Simulation summary

Task: estimate the DFT-PBEsol result for tetragonal SrNiSn2Ge [I4mm].
Answer: atomic volume 22 Å³ per atom

Q: What does DFT-HSE06 give for trigonal Cd2Mg6S5Te3 [P3m1] (+1% biaxial strain in the (0001) plane, other dimensions held)?
A: The calculated energy gap is 1.4 eV.

Task: estimate the DFT-HSE06 result for tetragonal uranium dibismuthide (UBi2) [P4/nmm] (remark: not the ground state).
Answer: net spin moment 0.7 Bohr magnetons per atom

Task: estimate the DFT-PBEsol result for trigonal VGaGe [P3112].
Answer: density of electronic states g(E) within roughly 0.2 eV on either side of the Fermi level 0.593 states/eV per atom

Q: What does DFT-r2SCAN give for monoclinic Bi3SbS3 [P21/m] (-2% biaxial strain in the (100) plane)?
A: The unit-cell parameter a is 9.010 angstrom, the cell length b is 4.077 angstrom, the c lattice constant is 11.76 angstrom, the calculated density is 6.503 g/cm^3, the mean nearest-neighbor separation is 2.712 angstrom and the shortest center-to-vertex distance in the Sb coordination polyhedron is 2.942 angstrom.

Task: estimate the DFT-PBEsol result for tetragonal In5GaTe8 [I-4] (-1.5% uniaxial strain along [001]).
Answer: calculated energy gap 0.0 eV

Task: estimate the DFT (LDA) result for orthorhombic TlTaF8 [Amm2] (remark: doubtful: it relaxed to a cell whose proportions differ from the given one's by over 8%).
Answer: calculated energy gap 1.7 eV

Q: What does DFT-PBEsol give for rhombohedral Sc4AgNi2Hg [R-3m]?
A: The density of electronic states g(E) within roughly 0.2 eV on either side of the Fermi level is 0.745 states/eV per atom, the polycrystalline shear modulus in the Voigt-Reuss-Hill approximation is 32.16 GPa, the VRH-averaged elastic modulus E is 87.49 GPa, the second-order elastic constant C11 is 149.2 GPa, the second-order elastic constant C12 is 84.65 GPa and the second-order elastic constant C13 is 79.78 GPa.

Q: What does DFT (LDA) give for a free-standing 2D crystal of Hg3Ga3Se4Te2 (remark: doubtful: it includes the strain energy of another functional's geometry)?
A: The formation enthalpy is -0.1 eV per atom.

Q: What does DFT-PBEsol give for γ-trititanium pentoxide [C2/c] (-3.6% uniaxial strain along [100])?
A: The atomic volume is 10 Å³ per atom.
As measured, unstrained Ti3O5 (C2/c) has a volume of 10.68 Å³/atom (300 K, diffraction).

Task: estimate the PET-OMat-S (machine-learned potential) result for Co4Ni [Immm] (+1.6% biaxial strain in the (100) plane).
Answer: atomic volume 11 Å³ per atom

Q: What does r2SCAN+rVV10 give for monoclinic PbGe5Se8 [C2/m]?
A: The calculated density is 6.183 g/cm^3, the mean nearest-neighbor separation is 2.668 angstrom, the unit-cell parameter a is 25.57 angstrom, the cell length b is 3.806 angstrom, the c lattice constant is 6.657 angstrom and the lattice parameter β (conventional cell) is 94.53 degrees.